DFT results

formula  space group  lab value  functional  cell volume per atom [Å³/atom]
orthorhombic InZnPS  Pmn2$_1$, No. 31  -  HSE06 hybrid DFT  22.9
MoTeSe  Pnnm  -  HSE06+D3  20.9
cubic Li$_6$NCl$_3$  Fm-3m, No. 225  -  r²SCAN+D4  15.6
Ba2PdCd  Amm2  -  DFT (PBE)  36.6
Ga6S7  P3m1  -  DFT (PBEsol)  21.5
tetragonal Be$_4$LaCaC$_4$  P4/mmm, No. 123  -  r2SCAN meta-GGA  10.3
monoclinic NbBiO$_4$  Cc, No. 9  NbBiO4 (P-1): volume 13.55 Å³/atom (diffraction)  r²SCAN+D3  13.9
orthorhombic IrAsSe  Pmn2$_1$, No. 31  -  r²SCAN+rVV10  18.2
RbLiHfTe3  Pnma  -  r2SCAN meta-GGA  33.4
In3AsTe2Br2  P3m1  -  r²SCAN+rVV10  34.5
monoclinic SbOF  P2$_1$/c, No. 14  SbOF (Pnma): volume 16.62 Å³/atom (diffraction)  PBE+D3  16.5
tetragonal LiSi$_8$  I-42m, No. 121  -  r2SCAN meta-GGA  18.3
tetragonal ZnBaAsH  P4/nmm, No. 129  -  r2SCAN meta-GGA  21.3
LiPdH  P-6m2  -  DFT (PBEsol)  11.0
ZrRuP  Pnma  -  r2SCAN meta-GGA  15.3
LaZnSi  P-6m2  -  r2SCAN meta-GGA  22.6